Simulation summary

theta-aluminum oxide, uniaxially strained by +2.4% along [100] by DFT-PBEsol => direction-averaged hole mass mh (harmonic mean) 4.045 m₀, strain-induced change in total energy 3.021 meV per atom, σ (uniaxial, tension positive) 4.557 GPa
CeNiAlSn3 (Cmcm, no. 63) by DFT (LDA) (remark: doubtful: it includes the strain energy of another functional's geometry) => E_f -0.4 eV atom⁻¹
Ge8H19AlCl2N2 (P21) by HSE06+D3 => electron effective mass m* 1.61 m₀
Zn2V3MnO8 (R-3m), +1.5% biaxial strain in the (0001) plane, other dimensions held by DFT-HSE06 => total magnetic moment per atom 0.7 Bohr magnetons per atom
cobalt digermanide (CoGe2) (P4_2/mnm, no. 136) by DFT-r2SCAN => unit-cell parameter a 5.639 Å, c-axis lattice parameter 3.117 Å, D_calc 6.842 g/cm³, mean NN distance 2.281 Å, min. Ge–1NN distance 2.281 Å, longest Ge–X distance (X = first-shell neighbor) 2.311 Å; vs measured: CoGe2 (face-centered orthorhombic): density = 7.5 g/cm³
TaCr2BC (Pmc2_1, no. 26), same cell size and shape as TaMo2BC by DFT-HSE06 => average DOS within approximately ±0.2 eV of the Fermi level 0.277 states/eV per atom, spin polarization P close to the Fermi level -2.73 %, largest single-site spin moment (m_max) 2.076 Bohr magnetons
ZrAuIn (P-43m) by EV93 => average DOS within approximately ±0.4 eV of the Fermi level 0.803 states/eV per atom
CoCu5Al (I4mm, no. 107) by GAM => average DOS within approximately ±0.2 eV of the Fermi level 0.555 states/eV per atom, spin polarization P close to the Fermi level -48.50 %, largest single-site spin moment (m_max) 1.821 Bohr magnetons
2H β-CuCNS by PET-OMat-S (machine-learned potential) => volume per atom 18 A^3/atom; vs measured: CuCNS (Pbca): volume = 16.53 Å³/atom (diffraction)
FePb (P6/mmm, no. 191), parallel spins by DFT-r2SCAN => volume per atom 21 A^3/atom
MnGeSe4 (P2/m), spins alternating (010) planes by r²SCAN+rVV10 => total magnetic moment per atom 0.0 Bohr magnetons per atom
ordered WAl0.5In0.5S4 (C2/m, no. 12), C2/m-type order, 0% pairs of dissimilar atoms by SevenNet-0 (machine-learned potential) => E_f -0.6 eV atom⁻¹
CoNi3Cu4 (P4mm, no. 99) by EAM (force field) => K0 137 GPa
TiPt8 (I4/mmm), -2% uniaxial strain along [110] by DFT-r2SCAN => mean lateral strain ε_lat 0.802 %
Ru2NiSn3 (Cmmm, no. 65), same cell size and shape as Fe2NiSn3 by DFT-r2SCAN => mean NN distance 2.626 Å, mean Ru-site bond distance (CN = 10) 2.678 Å
CoAl6Ge2 (P-6, no. 174) by DFT-r2SCAN (remark: doubtful: a label or description may not fit the structure that was computed) => total energy with respect to the P-62m configuration with 50% unlike-atom pairs 92.28 meV per atom